DFT results

In experiments on Mg2GeO4 (spinel, Fd-3m), the optical gap is 5.1 eV (film, spectroscopic ellipsometry). Calculations on spinel Mg2GeO4 (at 2.5 GPa) with HSE06 yield a theoretical E_gap of 5.39 eV.

With r2SCAN, we obtain for Al2Co3Ti3 [No. 155] (on the lattice of Mo3Co3Al2) a theoretical E_gap of 0.00 eV.

When unstrained Ni (Fm-3m) is measured, the band gap is 0 eV (a metal, no gap). Calculations on Ni [Fm-3m] (+1.5% uniaxial strain along [111], other dimensions held) with vdW-DF-cx yield a theoretical E_gap of 0.00 eV.

Calculations on Sr2Cs2PAs [No. 99] with rMS-RPBEl yield a theoretical E_gap of 1.49 eV.

With LDA, we obtain for C8H8OS2 [No. 2] (+0.5% biaxial strain in the (001) plane) a theoretical E_gap of 1.99 eV.

Calculations on TiMoSSe3 [No. 6] (on the lattice of HfTiSSe3) with HSE06 yield a theoretical E_gap of 0.00 eV.

With DD-r2SCANH, we obtain for C10H4N2S2 [No. 14] (+2% biaxial strain in the (010) plane) a theoretical E_gap of 3.81 eV.

With HSE06, we obtain for CrMo2NbN2 [No. 99] (+3% biaxial strain in the (001) plane, other dimensions held) (remark: doubtful) a theoretical E_gap of 0.00 eV.

Calculations on Ga3Sc2YN6 [No. 8] with PBEsol yield a theoretical E_gap of 0.95 eV.

Calculations on CrMoSb4 [No. 8] (+2.4% biaxial strain in the (001) plane, other dimensions held) with HISS yield a theoretical E_gap of 0.00 eV.

Calculations on Bi2Sn2Ca [No. 166] (-3% biaxial strain in the (10-10) plane, other dimensions held) with HSE06 yield a theoretical E_gap of 0.00 eV.

With MGGAC, we obtain for SnIn4Sb2Se [No. 42] a theoretical E_gap of 0.78 eV.

With r2SCAN+rVV10, we obtain for Al2Ni2PtCu [No. 38] (+1.6% uniaxial strain along [001], other dimensions held) a theoretical E_gap of 0.00 eV.

With HSE06, we obtain for B6NP4As [P3m1] (at 5 GPa) a theoretical E_gap of 1.14 eV.

Calculations on TeO2Br2 [No. 123] with HSE06+D3(BJ) yield a theoretical E_gap of 0.00 eV.

With r2SCAN+D3(BJ)-ATM, we obtain for WV3Ta2 [No. 166] (+2% biaxial strain in the (11-20) plane) a theoretical E_gap of 0.00 eV.

With evGW@r2SCAN, we obtain for Zn3Mg2SSe4 [No. 160] a theoretical E_gap of 3.30 eV.

With HSE12, we obtain for PdPtSi2 [No. 225] a theoretical E_gap of 0.00 eV.

With r2SCAN, we obtain for Ag3Ir2Co5 [P3m1] a theoretical E_gap of 0.00 eV.

With r2SCAN+D3(BJ), we obtain for CuTePSe [No. 160] (on the lattice of CuTeAsSe) a theoretical E_gap of 0.21 eV.

With r2SCAN, we obtain for SrPbHf2O6 [Imm2] a theoretical E_gap of 3.99 eV.

Calculations on TlCuCdS2 [P2/c] with PBEsol yield a theoretical E_gap of 1.15 eV.

With HSE06+D3(BJ), we obtain for Pt3NbS8 [No. 164] (+3.6% biaxial strain in the (0001) plane) a theoretical E_gap of 0.00 eV.

Calculations on AuSr2LiO4 [No. 123] with GW (G0W0@LDA) yield a theoretical E_gap of 3.07 eV.

Experimentally, Mo3Ge (Pm-3n) has a band gap of 0 eV (a metal, no gap). Calculations on A15 Mo3Ge with HSE06 yield a theoretical E_gap of 0.00 eV.

Calculations on FeO [No. 186] (on the lattice of CoO) with HSE06 (remark: doubtful) yield a theoretical E_gap of 0.47 eV.

With HSE06, we obtain for PdCaPO6 [No. 149] (-1.2% biaxial strain in the (0001) plane) a theoretical E_gap of 0.00 eV.

Calculations on C28H22O2S4 [No. 14] (at 1 GPa) with HSE06+D3(BJ) yield a theoretical E_gap of 1.63 eV.

With AM05, we obtain for La6BiSbO6 [Cm] a theoretical E_gap of 0.48 eV.

With sX-LDA, we obtain for C2I4O2Pt2 [No. 15] (-0.8% biaxial strain in the (010) plane) a theoretical E_gap of 2.10 eV.

Calculations on LaSeBr [No. 62] (on the lattice of LaSeCl) with r2SCAN yield a theoretical E_gap of 1.46 eV.

With HISS, we obtain for AuTa4 [No. 87] a theoretical E_gap of 0.00 eV.